Simulation summary

ordered In$_{0.2}$Ga$_{0.8}$N in I-4m2 by PBEsol -> stiffness matrix element C33 249.7 GPa, stiffness matrix element C44 125.0 GPa, Poisson's ratio (Voigt–Reuss–Hill average) 0.281, Vickers hardness H$_V$ from an empirical formula 13.62 GPa, longitudinal sound speed in the polycrystalline material 6.825 km/s, v$_t$ (polycrystal) 3.769 km/s
K2ScSbTe3S in Pm, +2.4% uniaxial strain along [001] by MACE-MPA-0 (machine-learned potential) -> cell volume per atom 33 A^3/atom
In3Al2P4Sb in R3m, +4.5% biaxial strain in the (0001) plane by r²SCAN+rVV10 -> cell volume per atom 27 A^3/atom
Ru$_2$Nb$_2$CN$_2$ in Imm2 by PBEsol (remark: without LO-TO splitting) -> maximum zone-center phonon frequency (no LO-TO splitting) 660 cm⁻¹
InCdCuS$_3$ in Cm by r2SCAN -> computed lowest direct bandgap 0.268 eV
CsKPbF6 in P3m1, -2% biaxial strain in the (0001) plane by LDA -> computed energy gap 3.5 eV
In6AlAsSb6 in Imm2 by PET-MAD-S 1.6 (machine-learned potential) -> cell volume per atom 33 A^3/atom
Hf$_3$N$_2$ in C2/m by rVV10 -> cell volume per atom 14 A^3/atom
Hf2C in R-3m by PET-OMAD-S (machine-learned potential) -> K$_0$ 127 GPa
Hf$_3$S$_4$Se$_2$ in P31m by r²SCAN+D3(BJ) -> effective mass of electrons 0.58 m_0
Ba2Au2Sn in Immm, +1.5% biaxial strain in the (100) plane by r2SCAN -> near-Fermi-level density of states (DOS, window half-width ≈ 0.2 eV) 0.301 states/eV per atom, strain energy 2.515 meV/atom, mean biaxial stress (tension positive) 0.908 GPa
SrCs$_2$F$_4$ in I4/mmm, under 4 GPa pressure by r2SCAN (remark: without LO-TO splitting) -> maximum zone-center phonon frequency (no LO-TO splitting) 449 cm⁻¹
ordered Cd$_{0.25}$Zn$_{0.75}$Se$_{0.25}$Te$_{0.5}$S$_{0.25}$ in Pm by r²SCAN+SOC -> directionally averaged hole effective mass (harmonic mean) 0.217 m_0, mixing energy relative to CdZn$_3$SeTe$_3$ and CdZn$_3$SeS$_3$ in the Amm2 structure 24.70 meV/atom
Ga$_2$InSb$_3$ in I-4m2 by evGW@r²SCAN -> computed lowest direct bandgap 0.662 eV
SnPbZnMgS$_4$ in P2/m, under uniaxial strain of +1.2% in the [010] direction by r2SCAN -> strain energy 0.612 meV/atom, tension-positive uniaxial stress 0.764 GPa
In5PAs2Sb2 in Imm2 by r²SCANh -> computed energy gap 0.5 eV
AlBN2 in Cm by r²SCAN+rVV10 -> minimum first-shell distance around B 1.496 Å, distance from boron to the furthest atom in its first coordination sphere 1.509 Å
β1-Cu3Al in Fm-3m by MACE-MPA-0 (machine-learned potential) -> minimum optical phonon frequency ω$_{min}$ at the Γ point (imaginary modes negative) 151.5 cm⁻¹
cubic RuBaO$_3$ by OFR2 -> DOS spin polarization near E$_F$ -10.87 %
PbRhNb in F-43m by rSCAN -> computed energy gap 1.0 eV
ZnHg$_2$SeTe$_2$ in Imm2 by r2SCAN -> cell volume per atom 31 A^3/atom
ordered LaNiGe$_{0.5}$Si$_{0.5}$ in P-6m2 by PBEsol -> K$_0$ 97 GPa
AuNaRb$_3$ICl$_2$ in Pm, [100]–[010] shear strain: +2.25% by HSE06 -> minimum optical phonon frequency ω$_{min}$ at the Γ point (imaginary modes negative) 27.68 cm⁻¹
ScZn$_2$LiSe$_4$ in I-42m, under 1.5 GPa pressure by HSE06 -> computed energy gap 3.3 eV
TiRu4Al3 in I4/mmm by HSEsol -> stiffness matrix element C33 430.4 GPa, stiffness matrix element C44 113.2 GPa, Poisson's ratio (Voigt–Reuss–Hill average) 0.281, longitudinal sound speed in the polycrystalline material 6.954 km/s, v$_t$ (polycrystal) 3.836 km/s, Debye temperature derived from elastic moduli 539.2 K
AgAlSe2 in R-3m by HISS -> computed lowest direct bandgap 2.661 eV; vs experimental value: AgAlSe2 (chalcopyrite, I-42d): band gap = 2.55 eV
Ba2CuO3 in Immm, -1% uniaxial strain along [001] by PBEsol -> computed energy gap 0.0 eV
Pd$_5$Ru in P-62m, ε = +3% along [11-20], all other strain components zero by PBEsol (remark: without LO-TO splitting) -> maximum zone-center phonon frequency (no LO-TO splitting) 217 cm⁻¹
ZrMoS4 in Pm, +3% biaxial strain in the (001) plane, other dimensions held by HSE06+D3(BJ) (remark: without LO-TO splitting) -> maximum zone-center phonon frequency (no LO-TO splitting) 406 cm⁻¹
Pt$_3$Co in C2/m, +3.6% biaxial (001) strain at constant perpendicular cell length by HSE06 -> magnetization M 0.9 μB per atom; vs experimental value: unstrained Co0.25Pt0.75 (Pm-3m): saturation moment per atom = 0.61 μB
InAsO$_4$ in Cmcm, keeping the InVO$_4$ lattice by mTASK -> computed lowest direct bandgap 3.419 eV
FeRuP$_4$ in P2/m by PBEsol+U -> computed energy gap 0.5 eV